Computed values

| Compound | Space group | Case | Method | Remark | Result | measured |
|---|---|---|---|---|---|---|
| monoclinic RbK7H2Cl2Br4 | Cm | - | DFT-HSE06 | - | E_f -1.51 eV per atom | - |
| HfCrN | P4/nmm | - | DFT-r2SCAN | - | electronic density of states near the Fermi level (within about 0.2 eV) 0.491 states/eV per atom | - |
| triclinic Rb6Zn3PTe5 | P1 | middle impurity pair | DFT-r2SCAN | - | cell spin magnetic moment 2 Bohr magnetons; maximum site-projected spin moment 0.455 Bohr magnetons; energy of the pair relative to the two isolated defects -0.013 eV | - |
| tetragonal MgCd6ZnSe8 | I-4m2 | neutral oxygen interstitial, 32-atom host supercell | DFT-r2SCAN | - | maximum change in position of a host atom 0.696 Å | - |
| rhombohedral Ir3RhCo4 | R3m | - | DFT-PBEsol | - | magnetization M 0.83 μ_B/atom | - |
| CoGeTe | Pbca | neutral Co vacancy, 24-atom cell | LC-ωPBE | - | theoretical widest DOS gap near the Fermi level E_F 0.609 eV; theoretical energy gap between occupied and unoccupied states 0.000 eV | undoped CoGeTe (orthorhombic, Pbca): band gap 0.6 eV (approximate) |
| L12 Pt3In(311) surface | Pm-3m | d_slab = 4.8 Å | SG4 | - | work function Φ 4.73 eV | - |
| monoclinic Mg4Cd3Hg3S2Se8 | Pm | - | DFT-r2SCAN | - | directionally averaged hole effective mass (harmonic mean) 0.304 m₀; median photon energy of the optical transitions 5.360 eV; ΔH_mix relative to Mg2Cd3SSe4 (R3m) and Mg2Hg3SSe4 (R3m) 1.162 meV per atom | - |
| rhombohedral NbSeTe | R3m | two-dimensional (2D) nanosheet, number of layers: 1 | MS-B86bl | doubtful | work function Φ 5.22 eV | - |
| rhombohedral Ga2NAs | R3m | - | DFT-r2SCAN | - | a-axis lattice constant 3.595 Å; lattice constant c 17.99 Å | - |
| Mg3Ag12Al | P4/mmm | neutral Mg-on-Ag antisite (site 4 of 5), 32-atom cell, from the pure elements | MACE-MPA-0 (machine-learned potential) | - | defect formation enthalpy ΔH_f -0.15 eV | - |
| rhombohedral ordered InP0.75Sb0.25(11-20) surface | R3m | d_slab = 8.5 Å | DFT-HSE06 | - | ionization energy 5.35 eV | - |
| rhombohedral Ta2AlC(11-20) surface | R3m | d_slab = 7.7 Å | DFT-HSE06 | - | work function Φ 3.62 eV | - |
| monoclinic ordered Cs0.75Na0.25Pb | P21/m | tin-for-lead substitution (5-fold site), sublattice concentration 1/16 | DFT-r2SCAN | - | theoretical widest DOS gap near the Fermi level E_F 0.807 eV; theoretical energy gap between occupied and unoccupied states 0.807 eV | - |
| orthorhombic Pd3Te2 | Cmcm | cadmium-for-palladium substitution (9-fold site), dopant: Cd, 8.33% | DFT-HSE06 | - | electronic density of states near the Fermi level (within about 0.4 eV) 0.349 states/eV per atom | - |
| tetragonal Hf2RuRh(110) surface | P4/mmm | d_slab = 9.1 Å | DFT (LDA) | - | work function Φ 4.45 eV | - |
| triclinic Mg5CrSi6O18 | P-1 | middle impurity pair | HSEsol | - | theoretical widest DOS gap near the Fermi level E_F 3.577 eV; theoretical energy gap between occupied and unoccupied states 3.577 eV; cell spin magnetic moment 8 Bohr magnetons; maximum site-projected spin moment 3.311 Bohr magnetons | - |
| rhombohedral ScZr4Se8 | R-3m | neutral selenium vacancy (4-fold site), relative to the pure elements, supercell of 26 atoms | r2SCAN+D3(BJ) | - | defect formation enthalpy ΔH_f 4.15 eV | - |
| tetragonal HfIrSb | P-42m | - | DFT-r2SCAN | - | elastic stiffness constant C33 245.8 GPa; elastic stiffness constant C44 66.56 GPa; isotropic Poisson ratio (VRH) 0.306; isotropic aggregate V_P 4.407 km s⁻¹; polycrystalline transverse sound velocity 2.331 km s⁻¹; Debye temperature (elastic) 279.6 K | - |
| orthorhombic SrHN(001) surface | Cmcm | d_slab = 13.6 Å | DFT-HSE06 | - | theoretical smallest direct gap 2.349 eV | - |
| SiGe | P63mc | neutral Si vacancy (site 2 of 3), 36-atom cell | DFT-r2SCAN | - | average outward relaxation of the first-neighbor shell around the defect -0.143 Å; maximum change in position of a host atom 0.305 Å | - |
| trigonal SnO2 | P-3m1 | two-dimensional (2D) nanosheet, 2 layers thick | rev-vdW-DF2 | - | m_e* 0.30 m₀ | - |
| Ca2IrO4 | Cmmm | neutral Ca interstitial, 28-atom cell, from the pure elements | vdW-DF2 | doubtful: it includes the strain energy of another functional's geometry | defect formation enthalpy ΔH_f -4.41 eV | - |
| monoclinic BaSbAsP | C2 | - | DFT-r2SCAN | - | mean atomic volume 29.2 Å3/atom | - |
| cubic Nb3CrC4 | Pm-3m | - | BEEF-vdW | - | mean atomic volume 10.8 Å3/atom | - |
| tetragonal Ca2Pt2Pd2P3(100) surface | I-4m2 | d_slab = 8.2 Å | BLYP | - | work function Φ 3.93 eV | - |
| tetragonal HfZr2Ag(110) surface | P4/mmm | d_slab = 4.4 Å | SevenNet-0 (machine-learned potential) | - | specific surface energy 1.34 J m-2 | - |
| rhombohedral TiW3(0001) surface | R-3m | d_slab = 5.5 Å | PET-MAD-S 1.6 (machine-learned potential) | - | specific surface energy 3.66 J m-2 | - |
| tetragonal Nb3Si2 | P4/mbm | - | DFT-r2SCAN | - | E_f -0.71 eV per atom | - |
| monoclinic CaBiO2Cl(001) surface | P21/m | d_slab = 14.9 Å | DFT (LDA) | - | ionization energy 5.24 eV | - |
| cubic RuIr3(111) surface | Pm-3m | d_slab = 6.6 Å | DFT-r2SCAN | - | mean distance to the closest neighbouring atom 2.645 Å; slab thickness between the outermost nuclei 4.311 Å; min. internuclear distance 2.638 Å | - |
| hexagonal LiO | - | - | rSCAN | - | theoretical widest DOS gap near the Fermi level E_F 2.752 eV; theoretical energy gap between occupied and unoccupied states 2.752 eV | optical gap 3.0 eV (powder, 295 K, UV/Vis diffuse reflectance) |